First-principles data

| Crystal | Space group | System | Functional | Remark | Result | expt. |
|---|---|---|---|---|---|---|
| NiZnAl | P42/mmc | - | HSE06 hybrid DFT | - | density of states within about 0.2 eV of the Fermi level 0.281 states/eV per atom; shear modulus (Hill average) 62.39 GPa; Young's modulus (Hill average) 158.2 GPa; elastic constant C11 221.9 GPa; elastic constant C12 33.09 GPa; elastic constant C13 64.97 GPa | - |
| β-Lu$_2$Si$_2$O$_7$ | - | - | SevenNet-l3i5 (machine-learned potential) | - | volume 13 Å³/atom | volume = 12.51 Å³/atom (293 K, diffraction) |
| RePt8 | I4/mmm | - | AM05 | - | density of states within about 0.2 eV of the Fermi level 1.306 states/eV per atom | - |
| Sr3SbBr3 | Pm-3m | - | PET-MAD-S 1.6 (machine-learned potential) | - | longitudinal speed of sound in a polycrystal 3.812 km/s; transverse speed of sound in a polycrystal 2.295 km/s; elastic Debye temperature 225.3 K | - |
| AgYOS | R$\bar{3}$m | - | r2SCAN meta-GGA | - | computed smallest direct gap 1.400 eV | - |
| scandium silicide ScSi$_2$ | P6/mmm | - | r2SCAN-L | - | density of states within about 0.2 eV of the Fermi level 0.630 states/eV per atom; mean Fermi velocity 6.067 10⁵ m/s | - |
| In$_2$AlBNP$_3$ | Cm | - | DFT-LDA | doubtful: it includes the strain energy of another functional's geometry | energy of mixing from Al3BNP3 and In3BNP3 in the Cm structure -45.87 meV/atom | - |
| magnesium tungsten oxide MgWO$_4$ | I4$_1$/a | - | DFT (PBEsol) | doubtful: two programs disagree under PBEsol | birefringence (extraordinary less ordinary index) 0.029 | - |
| Sn$_3$Te$_2$I$_2$ | C2/m | - | r2SCAN+rVV10 | - | hole mass (harmonic mean over directions) 0.148 m_e | - |
| intermetallic Nb$_2$Ti$_3$Ir | R$\bar{3}$m | - | r2SCAN meta-GGA | - | energy of formation -0.4 eV/atom | - |
| intermetallic Fe$_2$Pd$_7$ | Fmmm | - | r2SCAN meta-GGA | - | density of states within about 0.4 eV of the Fermi level 0.630 states/eV per atom; spin polarisation near the Fermi level -51.16 %; largest spin moment on one atom 3.564 μB | - |
| cesium strontium fluoride Cs$_2$SrF$_4$ | I4/mmm | +1% biaxial (001) strain at constant perpendicular cell length | DFT (PBEsol) | without LO-TO splitting | top optical phonon 336 cm-1 | - |